{"formula": "Mo2GaC MAX phase", "sg": "P63/mmc", "xc": "HSEsol", "V/N [Å3/atom]": 12.8}
{"formula": "HfTiZnIn", "sg": "P4mm", "xc": "hybrid DFT (HSE06)", "calculated electronic band gap [eV]": 0.00}
{"formula": "Y6Al2C", "sg": "Fm-3m", "xc": "SCAN+rVV10", "heat of formation [eV per atom]": -0.41}
{"formula": "ordered In0.75Ga0.25P0.5Sb0.5", "sg": "Cm", "xc": "r2SCAN+SOC", "heat of formation [eV per atom]": -0.28}
{"formula": "La3FeBi", "sg": "R3m", "case": "+2% (0001) biaxial strain", "xc": "DFT (r2SCAN)", "remark": "without LO-TO splitting", "maximum zone-center phonon frequency (no LO-TO splitting) [cm⁻¹]": 133}
{"formula": "Zr2Mo", "sg": "P-3m1", "xc": "DFT-LDA", "density of states N(E) averaged over approximately EF ± 0.2 eV [states/eV per atom]": 1.260}
{"formula": "Sr2TeBr2", "sg": "C2/m", "xc": "PBEsol+D3(BJ)", "calculated electronic band gap [eV]": 2.63}
{"formula": "Be2CuAlTe4", "sg": "I-42m", "case": "at 1.5 GPa", "xc": "hybrid DFT (HSE06)", "calculated direct gap Eg,dir [eV]": 2.434}
{"formula": "Ba2FeSbO6", "sg": "Fm-3m", "xc": "hybrid DFT (HSE06)", "remark": "not the ground state; without LO-TO splitting", "maximum zone-center phonon frequency (no LO-TO splitting) [cm⁻¹]": 739}
{"formula": "Pb2Fe2OS2F2", "sg": "I4/mmm", "xc": "DFT (PBEsol)", "lowest optical-branch frequency at the BZ center (negative for an imaginary mode) [cm⁻¹]": 40.73}
{"formula": "TiAg", "sg": "P-3m1", "case": "(4,4) superlattice", "xc": "rMS-RPBEl", "V/N [Å3/atom]": 17.4, "experimental value": "TiAg (P4/mmm): volume = 17.17 Å³/atom (diffraction)"}
{"formula": "TiZnRhGa", "sg": "I-4m2", "xc": "r2SCAN+SOC", "remark": "doubtful: the gap is so narrow that the bands may be crossed or inverted", "calculated electronic band gap [eV]": 0.05}
{"formula": "CoPt2Cu3", "sg": "Cmcm", "xc": "DFT (PBEsol)", "heat of formation [eV per atom]": -0.02}
{"formula": "CsCaBr2Cl", "sg": "Cmmm", "xc": "hybrid DFT (HSE06)", "remark": "doubtful: it includes the strain energy of another functional's geometry", "ΔH_mix relative to CsCaCl3 (P4/mbm) and CsCaBr3 (P4/mbm) [meV/atom]": 1.583}
{"formula": "Na2SrSnCl6", "sg": "R3", "xc": "PBEsol+D3", "remark": "doubtful: it relaxed to a cell whose proportions differ from the given one's by over 8%", "heat of formation [eV per atom]": -2.02}
{"formula": "PbCdSnS3", "sg": "P3m1", "xc": "DFT (r2SCAN)", "heat of formation [eV per atom]": -0.60}
{"formula": "Ca4Au4BiSb3", "sg": "P-43m", "xc": "DFT (r2SCAN)", "V/N [Å3/atom]": 26.2}
{"formula": "CoSiP2", "sg": "C2", "xc": "vdW-DF2", "V/N [Å3/atom]": 17.9}
{"formula": "InAlSe2", "sg": "Pnma", "xc": "DFT-LDA", "V/N [Å3/atom]": 25.1}
{"formula": "Sc2Si", "sg": "Cmcm", "case": "on the lattice of Y2Si", "xc": "DFT (r2SCAN)", "density of states N(E) averaged over approximately EF ± 0.2 eV [states/eV per atom]": 0.639, "orientationally averaged unscreened plasma frequency [eV]": 1.647, "ρ0λ averaged over transport directions [10⁻¹⁶ Ω m²]": 42.96}
{"formula": "Co2NiAl3", "sg": "C2/m", "case": "-1.5% (001) biaxial strain", "xc": "DFT (PBEsol)", "remark": "without LO-TO splitting", "maximum zone-center phonon frequency (no LO-TO splitting) [cm⁻¹]": 426}
{"formula": "Sn3C", "sg": "P-3m1", "xc": "DFT-LDA", "density of states N(E) averaged over approximately EF ± 0.2 eV [states/eV per atom]": 0.422}
{"formula": "BSi2As", "sg": "I-42d", "case": "+1.5% (001) biaxial strain", "xc": "PET-MAD-S 1.6+D3(BJ) (machine-learned potential)", "lowest optical-branch frequency at the BZ center (negative for an imaginary mode) [cm⁻¹]": 155.9}
{"formula": "ordered Cs0.75K0.25H", "sg": "Cmmm", "xc": "OFR2", "calculated electronic band gap [eV]": 2.15}